With DFT-HSE06, we obtain for B6P [R-3m] (+1% uniaxial strain along [0001], other dimensions held) a calculated band gap of 3.21 eV. In experiments on unstrained B6P (boron carbide type, R-3m), the band gap is 3.3 eV (300 K, indirect, E perpendicular to c, optical absorption).

Calculations on FeO [F-43m] (on the lattice of FeN) with DFT-PBE yield a density of states within about 0.2 eV of the Fermi level of 1.054 states/eV per atom, a mean Fermi velocity of 2.370 10⁵ m/s and a largest spin moment on one atom of 3.303 μB. In the lab, FeO (Fm-3m) shows an ordered moment of 4.03 μB (for Fe, for the composition Fe₀.₉₉O, at 8 K, by neutron diffraction, on a powder).

With DFT-PBE, we obtain for cubic diamond (C) a volume of 5.8 Å³/atom. In experiments on C (Fd-3m), the volume is 5.67 Å³/atom (303 K, diffraction).

Calculations on LiScS2 [P-6m2] with DFT-PBEsol yield a density of 2.357 g/cm³, a mean distance to the nearest neighbour of 2.498 Å, a lattice constant a of 4.346 Å, a lattice constant c of 4.996 Å and a mean distance from the Sc site to its 4 nearest neighbours of 2.504 Å.

Calculations on RbKLa₂S₄ (rubidium potassium lanthanum sulfide) [C2/m] with PET-OMat-S+D3(BJ) (machine-learned potential) yield a lowest optical phonon at the zone centre (negative if imaginary) of 71.27 cm⁻¹.

With SevenNet-l3i5 (machine-learned potential), we obtain for ScAlO₃ (scandium aluminum oxide) [Cm] a formation energy of -3.15 eV/atom.

Calculations on Ga₂SeS [P6₃mc] with PBE+D3(BJ) (remark: without LO-TO splitting) yield a highest zone-center phonon of 335 cm-1. Experimentally, GaSe0.5S0.5 (alloy, layered hexagonal, P63/mmc) has a highest zone-centre phonon of 340 cm⁻¹ (Raman spectroscopy).

Calculations on Mg₂F₃Cl [R3m] (external pressure of 2 GPa) with DFT-PBE yield a volume of 13.1 Å³/atom.